Crystal & Space group & System & Functional & Remark & Result & expt. \\
\hline
YScAlN$_3$ & Imm2, No. 44 & - & r2SCAN & - & density 4.839 g/cc; average nearest-neighbour interatomic distance 2.156 Å; a 3.149 Å; length of lattice vector b 4.658 Å; c lattice constant 9.491 Å; ⟨d$_{NN}$⟩ (Al site, 6-fold coordination) 2.195 Å & - \\
4H-SnS$_2$ & P6$_3$mc, No. 186 & (0001) biaxial strain, ε = +1.6% & LDA & - & calculated E$_g$ 0.8 eV & unstrained SnS2 (4-layer polytype, P63mc): band gap 2.22 eV (optical absorption) \\
HgCdC$_2$O$_6$ & R$\bar{3}$, No. 148 & - & PBE & - & conduction-band effective mass 0.60 m_0 & - \\
InGa2P3 & I-4m2 & -1.2% uniaxial strain along [100] & GFN1-xTB (tight binding) & - & energy difference ΔE with respect to the unstrained lattice 1.022 meV/atom; axial stress under uniaxial loading (tensile positive) -1.172 GPa & - \\
Ti$_3$Nb$_3$Al$_2$C$_4$ & P3m1, No. 156 & ε = +2% along [11$\bar{2}$0], all other strain components zero & PBE & - & density of states within about 0.4 eV of the Fermi energy 0.329 states/eV per atom & - \\
cinnabar (HgS) & P3$_2$21, No. 154 & under biaxial strain of -3% in the (0001) plane, other dimensions fixed & LDA & - & calculated lowest direct bandgap 0.868 eV & unstrained HgS (P3121): band gap 2.0 eV (red form) \\
Nb3VN4 & P-6m2 & - & r2SCAN & - & density of states within about 0.2 eV of the Fermi energy 0.113 states/eV per atom & - \\
Ti$_2$CuNiAl$_8$ & P4/mmm, No. 123 & - & EAM (force field) & - & lowest q = 0 optical phonon frequency ν$_{opt}$ (minus sign if imaginary) -115.1 1/cm & - \\
HfSiO4 & P21/c & - & TASK & doubtful & conduction-band effective mass 1.34 m_0 & - \\
CsGaS$_2$-mC16 & C2/c, No. 15 & (001) biaxial strain, ε = -1.2% & HSE06@PBE & - & calculated E$_g$ 4.1 eV & - \\
SnSeTe & - & isolated sheet, fixed ZrSeTe cell & PBE & doubtful & workfunction 5.1 eV & - \\
LaYAl$_2$O$_6$ & P$\bar{3}$m1, No. 164 & - & PBE & - & calculated E$_g$ 3.4 eV & - \\
Mg4ZnCdO6 & Pm & +1% biaxial strain in the (001) plane, other dimensions held & mBJ & doubtful & hole eff. mass (directional harmonic avg.) 1.820 m_0 & - \\
Ruddlesden–Popper Li$_2$SrNb$_2$O$_7$ & I4/mmm, No. 139 & - & GLLB-SC & - & calculated E$_g$ 3.8 eV & - \\
GaAsP$_2$S$_6$ & P2$_1$, No. 4 & - & SCAN & doubtful: it includes the strain energy of another functional's geometry & formation energy per atom -0.2 eV/atom & - \\
RuTaO4 & Cmmm & - & PBEsol & - & V/N 11 Å3/atom & - \\